Crystal & Symmetry & Case & expt. & Theory & Remark & Average volume per atom [Å^3/atom] \\
\hline
Ta$_{2}$Zr$_{3}$VN$_{6}$ & P$\bar{6}$m2 & - & - & PBEsol & - & 11 \\
Ta$_{3}$Mo$_{2}$ & R$\bar{3}$m & - & - & vdW-DF3-opt2 & - & 17 \\
ZrTaSe2Te2 & P3m1 & - & - & SCAN+rVV10 & - & 26 \\
TiPd3 & I4/mmm & - & TiPd3 (Pm-3m): volume 13.94 Å³/atom (diffraction) & r2SCAN+SOC & - & 15 \\
Cu$_{2}$ZnGeSe$_{2}$S$_{2}$ & C2 & - & - & LDA & - & 19 \\
HP1-SiS2 & P21/c & at 4 GPa & SiS2 (I-42d) at ambient pressure: volume 21.34 Å³/atom (diffraction) & r2SCAN+D3(BJ) & - & 20 \\
Pt$_{3}$Al & Fm$\bar{3}$m & - & - & r2SCAN & - & 15 \\
NiAuIn & Imma & - & - & r2SCAN & - & 18 \\
Ca$_{2}$TeI$_{2}$ & R$\bar{3}$m & - & - & r2SCAN+rVV10 & - & 37 \\
LuRhF6 & R-3 & - & - & r2SCAN & - & 14 \\
In$_{3}$Au$_{6}$Bi$_{2}$Sb & P1 & - & - & r2SCAN & - & 23 \\
Sr$_{2}$CuAgP$_{2}$ & P$\bar{6}$m2 & - & - & PBEsol & - & 21 \\
ordered Ga$_{0.6}$Al$_{0.4}$Sb & I$\bar{4}$m2 & - & - & PBEsol+D3(BJ)+SOC & - & 28 \\
Mg2LaHgP3 & P63/mmc & +1.2% uniaxial strain along [11-20] & - & HSE06 & - & 24 \\
TiZrSSe3 & P3m1 & - & - & r2SCAN+D3(BJ) & - & 23 \\
ordered SnS$_{0.8}$Te$_{0.2}$ & C2/m & - & - & PET-OMAD-S (machine-learned potential) & - & 25 \\
AgNi$_{2}$VS$_{4}$ & P$\bar{4}$2m & uniaxial [110] strain of +2.4% & - & MACE-MPA-0 (machine-learned potential) & - & 21 \\
SrPbFeTaO$_{6}$ & F$\bar{4}$3m & - & - & PBEsol & not the ground state & 13 \\
Cu$_{2}$Pt & Cmcm & - & - & BEEF-vdW & - & 14 \\
NbVAu$_{2}$ & P4/mmm & - & - & optB88-vdW & - & 17 \\
Ca3Se2Te & P-3m1 & - & - & SOGGA & - & 27 \\
InGaPSb & P3m1 & -1% isotropic strain within the (0001) plane & - & PET-OMat-S (machine-learned potential) & - & 28 \\
TiMoGe$_{4}$ & C2/m & - & - & GAM & - & 15 \\
Nb$_{3}$In & P6$_{3}$/mmc & - & Nb3In (Pm-3n): volume 18.64 Å³/atom (diffraction) & AM05 & - & 18 \\
LaNiSiN & P4/nmm & - & - & PET-OMAD-S (machine-learned potential) & - & 15 \\
SrMo$_{2}$O$_{4}$ & I4$_{1}$/amd & - & - & HSE06 & - & 13 \\
MgCd$_{3}$Hg$_{2}$Te$_{6}$ & P3m1 & uniaxial [1$\bar{1}$00] strain of +1.2% & - & r2SCAN & - & 35 \\
Mg$_{3}$CaO$_{4}$ & Cmmm & - & - & PBEsol & - & 10 \\
Zr$_{2}$ZnIn & P4/mmm & - & - & OFR2 & - & 20 \\
GaAlS$_{2}$Se & Cm & +0.5% isotropic strain within the (100) plane & - & PBEsol & - & 23 \\
InAl$_{2}$PAs$_{2}$ & I$\bar{4}$m2 & - & - & LDA & - & 23 \\
TlVBr$_{6}$ & C2/m & - & - & rev-vdW-DF2 & - & 32 \\